With r²SCAN, we obtain for Zr₂Cd [P6₃/mmc] a heat of formation of -0.03 eV per atom. With PBEsol, we obtain for Cs2PdS2 [Immm] an average volume per atom of 28.0 Å^3/atom. With r2SCAN+SOC, we obtain for NbWSiC₃ [P3m1] (+1.6% biaxial strain in the (10-10) plane) an average volume per atom of 12.7 Å^3/atom. With LDA, we obtain for MgThI₂Br₄ [C2/m] a heat of formation of -1.74 eV per atom. With TM, we obtain for Ca3SeO6 [R-3] an average volume per atom of 12.3 Å^3/atom. With rVV10, we obtain for YTeBr [Pmmn] a bulk modulus K of 25 GPa. Calculations on Nb4InSiC2 [P-6m2] with BEEF-vdW yield a density of electronic states g(E) within roughly 0.2 eV on either side of the Fermi level of 0.459 states/eV per atom. Calculations on Y₆Zn₃AlGa₂ [Immm] (+3.6% uniaxial strain along [001], other dimensions held) with r²SCAN yield a lowest optical phonon frequency at Γ (imaginary shown as negative) of 59.87 cm^-1. Calculations on Zr₂RuVN₄ [P3m1] with LDA yield a heat of formation of -1.13 eV per atom. With r2SCAN+SOC, we obtain for Sc3Au [Pm-3n] a density of electronic states g(E) within roughly 0.2 eV on either side of the Fermi level of 1.007 states/eV per atom. With HSE06+D3(BJ), we obtain for Cd₄Br₅Cl₃ [Pm] an average volume per atom of 26.7 Å^3/atom. Calculations on ZrTaGa₄Al₆ [I4̄2m] with r²SCAN yield a mass per unit volume of 5.674 g/cm³, an average distance from each atom to its closest neighbor of 2.618 Å, a cell parameter a of 5.605 Å, a lattice parameter c of 13.28 Å, a Ta–neighbour distance averaged over the 12 closest atoms of 2.835 Å and a Zr–neighbour distance averaged over the 12 closest atoms of 2.842 Å. With HSE06, we obtain for strontium indate [Pnma] a lowest optical phonon frequency at Γ (imaginary shown as negative) of 69.27 cm^-1. Calculations on Al₄SiC₄ [P6₃mc] with DD-PBE0 yield a calculated band gap of 1.96 eV. In experiments on it, the band gap is 2.5 eV (hexagonal wurtzite-type Al4SiC4, phase modulated spectroscopic ellipsometry). Calculations on CsAgS [P6₃/mmc] with LDA yield a CBM effective mass of 0.09 m₀. With PET-OMat-S (machine-learned potential), we obtain for Fe₅Pt [Cmmm] an average volume per atom of 12.6 Å^3/atom. With PBEsol, we obtain for Ti₂WNi [Fm3̄m] an average volume per atom of 14.2 Å^3/atom. Calculations on Pb3Zr2SnO9 [P3m1] with SevenNet-0+D3(BJ) (machine-learned potential) yield an average volume per atom of 14.6 Å^3/atom. Calculations on nickel monoaluminide [Pmmn] with PBEsol (remark: without LO-TO splitting) yield an ω_max(Γ) of 384 cm^-1. With HSE06, we obtain for CoZnSn2O6 [R3] a heat of formation of -1.58 eV per atom. With PET-OMAD-S (machine-learned potential), we obtain for Al₅P₄As [I4̄m2] a single-crystal elastic constant C44 of 53.99 GPa, a Poisson's ratio (Hill) of 0.279, an empirical Vickers hardness estimate of 6.239 GPa, a v_L (polycrystal) of 7.133 km/s, an isotropic aggregate V_S of 3.950 km/s and a θ_D from elastic constants of 475.4 K. Calculations on Zn₂SeTe [P3m1] with PBEsol yield an average volume per atom of 25.1 Å^3/atom. Calculations on Ti₆PdIn [Pm3̄] with PET-MAD-S 1.6 (machine-learned potential) yield a bulk modulus K of 116 GPa. Calculations on Ba4Sr2ZrO8 [I4/mmm] with HSE06 yield a calculated band gap of 4.17 eV.